Computed values

vdW-DF-cx gives L12 Mn3Ir (space group Pm-3m) a Mn spin moment of 2.45 μ_B. Experimentally, it has an ordered moment of 2.6 μB (L12 (AuCu3 type), for Mn).
PBE+D3 predicts that Ni2TiAl (space group Fm-3m) has a Ni spin moment of 0.00 μ_B.
AM05 predicts that K2SiO3 (space group P21/c) (remark: it relaxed far from the starting structure) has a unit-cell parameter a of 6.267 Å, a length of lattice vector b of 13.283 Å, a c-axis length of 15.818 Å and a β of 108.20 degrees.
BEEF-vdW, with its ensemble's spread gives monoclinic nickel tungsten oxide a ΔHf of -1.69 eV per atom. In experiments on NiWO4 (P2/c), the formation enthalpy is -270.9 kcal/mol (298 K).
rev-vdW-DF2 predicts that scheelite-type strontium molybdate(VI) (space group I41/a) has a ΔHf of -2.72 eV per atom. As measured, SrMoO4 (I41/a) has a formation enthalpy of -1549 kJ/mol, or -2.676 eV/atom (298 K, Kubaschewski's thermochemical tables).
B3LYP gives CsCl-type RhGa a mean atomic volume of 14.2 Å³/atom. In experiments on it, the volume is 13.55 Å³/atom (diffraction).
BLYP gives Li2WO3(TeO3) (space group P21/c) a mean atomic volume of 13.4 Å³/atom. Measurements on it find a volume of 12.21 Å³/atom (293 K, diffraction).
rVV10 predicts that bismuth orthogermanate (space group I-43d) has a mean atomic volume of 15.8 Å³/atom. In experiments on it, the volume is 15.22 Å³/atom (diffraction).
DD-RSH-CAM with spin-orbit coupling predicts that CsNbB2O6 (space group Pmn21) (geometry optimized with r2SCAN) has a calculated electronic band gap of 6.81 eV.
vdW-DF-cx gives C40 vanadium disilicide a net spin moment of 0.00 μB/atom.
HSEsol predicts that PbTaSe2 (space group P-6m2) has a net spin moment of 0.05 μB/atom.
BEEF-vdW, with its ensemble's spread predicts that C14 Laves phase NbFe2 (space group P63/mmc) has a ΔHf of -0.09 eV per atom. As measured, NbFe2 (P63/mmc) has a formation enthalpy of -61.4 kJ/mol (C14).
BLYP predicts that α-trilithium borate has a ΔHf of -2.43 eV per atom.
AM05 predicts that antifluorite dilithium telluride (space group Fm-3m) has a ΔHf of -1.00 eV per atom. Experimentally, Li2Te (Fm-3m) has a formation enthalpy of -85 kcal/mol (298 K).
PBE+D3 predicts that 1T-chromium ditelluride (remark: D3 may have made this false) has a Cr spin moment of 2.60 μ_B.
SCAN gives V2GeC (space group P63/mmc) a bulk modulus B0 of 202 GPa. As measured, it has a bulk modulus of 165 GPa (MAX phase).
r²SCAN+D4 predicts that gadolinium manganite (space group Pnma) has a ΔHf of -3.03 eV per atom.
r²SCAN+D3 gives rock-salt SrSe (space group Fm-3m) an ωTO(Γ) of 140 1/cm. Experiment gives it a zone-centre TO phonon of 141 cm⁻¹.
PBE+U gives spinel MnV2O4 a bulk modulus B0 of 158 GPa.
rev-vdW-DF2 gives K3GdF6 (space group P21/c) (remark: without LO-TO splitting) a highest Γ-point phonon frequency of 448 1/cm.
vdW-DF3-opt2 gives 1T-titanium(IV) selenide (remark: without LO-TO splitting) a highest Γ-point phonon frequency of 298 1/cm.
vdW-DF2, Reuss's bound, as under hydrostatic pressure gives szomolnokite (FeSO4·H2O) (space group C2/c) a bulk modulus B0 of 45 GPa. Experimentally, FeSO4·H2O (C2/c) has a bulk modulus of 45 GPa (high-pressure diffraction).
DFT (r2SCAN) gives half-Heusler TiNiSb a unit-cell parameter a of 5.920 Å. In the lab, TiNiSb (F-43m) shows a = 5.872 Å (diffraction).
revTPSS gives rhombohedral tetraboron carbide a mean atomic volume of 7.3 Å³/atom.